DFT results

r²SCAN+rVV10 predicts that CsCl-type TlBr (space group Pm-3m) has a volume of 30.7 Å³/atom. Experimentally, it has a volume of 31.52 Å³/atom (diffraction).